Simulation summary

orthorhombic CsGdTe3Zn (Cmcm) | LAK | enthalpy of formation: -1.23 eV per atom
gahnite (zinc aluminate) | B3LYP | B_0: 202 GPa [lab value: bulk modulus 209 GPa (gahnite, single crystal, adiabatic, natural crystal, ultrasonic)]
rhombohedral In2S5Zn2 (R3m), based on the r²SCAN-rVV10 crystal structure | r2SCAN0 | computed E_g^dir: 1.68 eV [lab value: band gap 2.5 eV (IIIa, 300 K, direct, E perpendicular to c, reflection)]
orthorhombic SrPbO3 (Pnma) | PBE0 | computed electronic band gap: 2.08 eV [lab value: band gap 1.76 eV (optical)]